Calculations on Au at the Pt position (site 2 of 3) in Y2Pt4NiGa3 in C222, no. 21 (1/12 substitution) with r²SCAN yield a D(E) averaged from about 0.4 eV below to about 0.4 eV above EF of 0.525 states/eV per atom.

With PBEsol, we obtain for Mg6GeO8 in Fm-3m, no. 225 an a of 8.400 Å, a theoretical density of 3.882 g/cm^3, a ⟨dNN⟩ of 2.015 Å and a mean nearest-neighbour (NN) distance of magnesium for a coordination number of 6 of 2.105 Å.

Calculations on a neutral vacancy on the N sublattice (next to 4 Sc and 2 Ti) in Sc5Ti3N8 in R-3m, no. 166 (32 atoms/cell) with r²SCAN yield a D(E) averaged from about 0.4 eV below to about 0.4 eV above EF of 0.288 states/eV per atom.

Calculations on the (100) surface plane of Zr2Al3 in Fdd2, no. 43 (9.6 Å thick layer) with PBEsol yield a D(E) averaged from about 0.2 eV below to about 0.2 eV above EF of 0.765 states/eV per atom.

Calculations on In2Ga4Te5Se in Cm with PET-OMAD-S+D3(BJ) (machine-learned potential) (remark: without LO-TO splitting) yield a maximum zone-center phonon frequency (no LO-TO splitting) of 276 cm⁻¹.

With LDA, we obtain for the (110) surface plane of PdAsO4 in I41md, no. 109 (4.6 Å thick layer) (remark: doubtful: it includes the strain energy of another functional's geometry) a surface energy per unit area of 0.98 J m-2.

With r²SCAN, we obtain for a neutral vacancy on the O sublattice (6-fold site) in Na6S2O9 in I4/mmm, no. 139 (34 atoms/cell) a calculated largest Eg near the Fermi energy of 2.038 eV and a calculated energy of the lowest unoccupied state relative to the highest occupied state of 1.539 eV.

Calculations on S at the Se position (site 5 of 7) in W3MoSe7Te in Pm, no. 6 (1/28 substitution) with DD-r²SCANH yield a calculated largest Eg near the Fermi energy of 1.326 eV and a calculated energy of the lowest unoccupied state relative to the highest occupied state of 1.326 eV.

Experiment gives V2O5 (Pmmn) an electron affinity of 6.46 eV. Calculations on the (100) surface plane of alpha-V2O5 (7.1 Å thick layer) with HSEsol yield a conduction band minimum below the vacuum level of 5.36 eV.

Calculations on the (110) surface of TiNbC2 in P4/mmm (6.6 Å film) with optB88-vdW (remark: doubtful: it includes the strain energy of another functional's geometry) yield a surface energy per unit area of 1.72 J m-2.

Calculations on the (110) surface plane of KAgC2 in P4/mmm, no. 123 (14.9 Å thick layer) with HSE06 yield a calculated band-gap energy of 3.43 eV.

With r²SCAN, we obtain for a neutral Se vacancy in Rb2Sc2Bi2Se in I4/mmm (35-atom cell) a mean outward relaxation of the nearest neighbours around the defect of -0.107 Å and a largest displacement magnitude among host-lattice atoms of 0.107 Å.

With vdW-DF2, we obtain for Hf6CO2 in P-31m, no. 162 a D(E) averaged from about 0.4 eV below to about 0.4 eV above EF of 0.742 states/eV per atom.

With r²SCAN, we obtain for the (11-20) surface of Pt2CuZn in R-3m (6.9 Å film) a surface energy per unit area of 1.79 J m-2.

Calculations on CdZn7Te8 in Cm, no. 8 with r²SCAN yield an a of 7.546 Å, a unit cell dimension b of 4.357 Å and a c of 28.68 Å.

In the lab, AgAlS2 (P3m1) shows a volume of 18.14 Å³/atom (diffraction). Calculations on AgAlS2 in P3m1 with PET-OMAD-S (machine-learned potential) yield a mean atomic volume of 17.9 Å³ per atom.

With r²SCAN, we obtain for Co at the Fe position (site 1 of 3) in Fe5Ge3 in C2/c, no. 15 (1/20 substitution) a ΔE_sub of -0.07 eV.

With PBEsol, we obtain for Ba at the Sr position in SrCu2O3 in Pmmn, no. 59 (1/8 substitution) a D(E) averaged from about 0.4 eV below to about 0.4 eV above EF of 0.299 states/eV per atom.

Calculations on a neutral vacancy on the Mg sublattice (site 2 of 2) in Mg2PbMnO6 in R3, no. 146 (40 atoms/cell) with PBEsol yield a total magnetization of the cell of 10 μB and a maximum atom-resolved spin moment of 2.279 μB.

With DD-RSH-CAM, we obtain for Cu at the Mg position in double perovskite MgLa2PtO6 (1/4 substitution) a calculated largest Eg near the Fermi energy of 4.907 eV, a calculated energy of the lowest unoccupied state relative to the highest occupied state of 4.907 eV, a total magnetization of the cell of 1 μB and a maximum atom-resolved spin moment of 0.904 μB.

Calculations on ZrTi5 in P-62m with PBEsol yield a ΔEf of 0.02 eV/atom.

Calculations on Hf at the Nb position (15-fold site) in Nb4Cu3 in Cmmm, no. 65 (1/16 substitution) with r²SCAN+D3(BJ)-ATM+SOC yield a D(E) averaged from about 0.4 eV below to about 0.4 eV above EF of 0.850 states/eV per atom.

With MACE-MPA-0 (machine-learned potential), we obtain for a neutral vacancy on the Ni sublattice (site 2 of 4) in TiNi9Si2 in P4/mmm, no. 123 (48-atom cell, chemical potentials of the pure elements) a formation energy of 1.33 eV.

With PET-OMAD-S (machine-learned potential), we obtain for CdGa4Bi4S in R3m, no. 160 a frequency of the lowest Γ-point optical mode (negative values denote imaginary frequencies) of 19.03 cm⁻¹.